Simulation summary

- As1 Ga2 P1 in Cm, No. 8, point defect S_P (site 2 of 2), S doping level: 12.5%: PBEsol+D3(BJ) calculated gap between filled and empty levels 0.000 eV
- Y2BiO2 in I4/mmm, (100) surface, 9.7 Å film: DFT (PBE) density of states within about 0.2 eV of the Fermi level 0.198 states/eV per atom
- orthorhombic Sr₂Si (010) surface, slab thickness = 7.7 Å: HSEsol ionization energy 2.9 eV
- intermetallic TiTaAl₂ in Pmmm, No. 47, point defect Hf_Ta, site fraction 1/8: DFT (PBE) (remark: doubtful: it includes the strain energy of another functional's geometry) substitution energy -0.2 eV
- C1 N7 Si6 in P3̄, No. 147, large pair separation: DFT (PBEsol) shortest distance between the two C atoms 4.709 Å
- GaSe (gallium selenide), point defect Zn_Ga in a sheet, site fraction 1/18: DFT (PBEsol) (remark: doubtful: the moment doesn't fit the electron count, so bands are partly filled on this k-mesh) net spin moment of the cell 0.778 μB, largest spin moment on one atom 0.077 μB
- C1 N4 Nb3 Zr2 in Cm, No. 8, point defect V_N⁰ (site 3 of 4), 30 atoms per supercell: DFT (PBEsol) density of states within about 0.4 eV of the Fermi level 0.353 states/eV per atom
- Ga2 Se1 Te1, two-dimensional crystal, in-plane strain εxx = εyy = +0.5%: DFT (PBE) (remark: doubtful) electron affinity 4.4 eV
- Ga3 In3 S2 Se4 in Cm, No. 8: r2SCAN+D3(BJ) hole mass (harmonic mean over directions) 0.341 m_e
- SiGe in Pmma, (001) surface, 16.5 Å film, hydrogen-capped: MS2 electron affinity 3.7 eV
- InGa4Sb5 in R3m, (11-20) surface, 8.9 Å film: SevenNet-l3i5 (machine-learned potential) surface energy 0.3 J/m2
- zinc blende InAs (110) surface in F4̄3m, No. 216, slab thickness = 17.2 Å: hybrid DFT (HSE06) calculated smallest direct gap 1.075 eV; vs experiment: bulk InAs (F-43m): band gap 0.35 eV (298 K)
- B32 LiZn (111) surface, slab thickness = 7.0 Å: DFT (LDA) work function 3.0 eV
- Ca2Si3C in R32, neutral C vacancy, 24-atom cell, from the pure elements: DFT (LDA) (remark: doubtful: it includes the strain energy of another functional's geometry) defect formation energy -1.1 eV
- Cs₂NaScF₆ (cesium sodium scandium fluoride) in Fm3̄m, No. 225, (110) surface, slab thickness = 12.1 Å: rSCAN ionization energy 8.2 eV
- N11 Re36 Se1 in R32, No. 155: DFT (PBEsol) density of states within about 0.4 eV of the Fermi level 0.432 states/eV per atom
- In2AlGaN4 in Pm: DFT (LDA) calculated band gap 0.9 eV
- Al2 C1 Te1 (112̄0) surface in R3m, No. 160, slab thickness = 16.3 Å: PBE+D3(BJ) (remark: doubtful: it includes the strain energy of another functional's geometry) surface energy 0.5 J/m2
- Zr2Al in I4/mcm, (101) surface, 8.5 Å film: DFT (r2SCAN) density of states within about 0.2 eV of the Fermi level 1.070 states/eV per atom
- MgZnHf₂O₆ (magnesium zinc hafnium oxide) in R3, No. 146: SevenNet-l3i5 (machine-learned potential) transverse speed of sound in a polycrystal 3.199 km/s, elastic Debye temperature 465.7 K
- intermetallic Ru₃RhAl₄ in Im3̄m, No. 229: DFT (r2SCAN) lattice constant a 5.960 Å
- intermetallic TiMoCu₂ in Pmn2₁, No. 31: MACE-MPA-0 (machine-learned potential) (remark: without LO-TO splitting) top optical phonon 227 cm-1
- C54 TiSi₂ (001) surface in Fddd, No. 70, slab thickness = 6.4 Å: DFT (PBE) (remark: doubtful: it includes the strain energy of another functional's geometry) surface energy 1.9 J/m2
- SiO2 in I-4m2, Ag substituting for Si (site 1 of 2), 10% Ag: DFT (PBEsol) net spin moment of the cell 1 μB, largest spin moment on one atom 0.139 μB
- Na₃LiS₄ (sodium lithium sulfide) in P6̄m2, No. 187, (112̄0) surface, slab thickness = 8.6 Å: DFT (PBEsol) ionization energy 4.1 eV
- hexagonal diamond (C), (0001) surface, H-passivated thin film, t = 10.4 Å: GLLB-SC calculated smallest direct gap 5.701 eV; vs experiment: bulk C (Fd-3m): smallest direct gap 7.3 eV (ultraviolet reflectance with Kramers-Kronig analysis)
- TiNbInC in P-6m2, (11-20) surface, 7.9 Å film: DFT (PBE) mean distance to the nearest neighbour 2.313 Å, distance between the film's outermost nuclei 6.552 Å, shortest distance between two atoms 2.037 Å
- intermetallic Zr₃Cd (111) surface in Pm3̄m, No. 221, slab thickness = 5.1 Å: DFT (PBEsol) density of states within about 0.2 eV of the Fermi level 1.483 states/eV per atom
- Mg₂CdZn₂S₅ (magnesium cadmium zinc sulfide) in R3m, No. 160, (112̄0) surface, slab thickness = 5.9 Å: HSEsol calculated smallest direct gap 3.611 eV
- C1 Hf1 N1 Zr1 (112̄0) surface in P3m1, No. 156, slab thickness = 9.6 Å: optB88-vdW (remark: doubtful: it includes the strain energy of another functional's geometry) surface energy 3.0 J/m2
- alpha-cristobalite-like CO₂, point defect B_C, B doping level: 25%: DFT (PBE) net spin moment of the cell 0.944 μB, largest spin moment on one atom 0.091 μB
- intermetallic TiAl (010) surface in C2/m, No. 12, slab thickness = 4.4 Å: DFT (PBEsol) surface energy 2.0 J/m2